Computed values

| compound | space group | case | experimental value | theory | remark | result |
|---|---|---|---|---|---|---|
| HfTaPtZn | P4mm, No. 99 | - | - | DFT (PBE) | - | formation energy per atom -0.33 eV/atom |
| NiAs-type titanium monoantimonide | - | - | volume = 22.91 Å³/atom (diffraction) | DFT-LDA | - | cell volume per atom 21.0 Å³/atom |
| NaLaScNbO₆ | C2/m, No. 12 | uniaxial strain ∥ [100]: +2% | - | DFT (PBEsol) | doubtful | harmonic mean of the directional hole effective masses 2.820 m_e |
| MgZn₃S₄ | R-3m, No. 166 | - | - | PBE+D3(BJ) | doubtful: it includes the strain energy of another functional's geometry | formation energy per atom -0.88 eV/atom |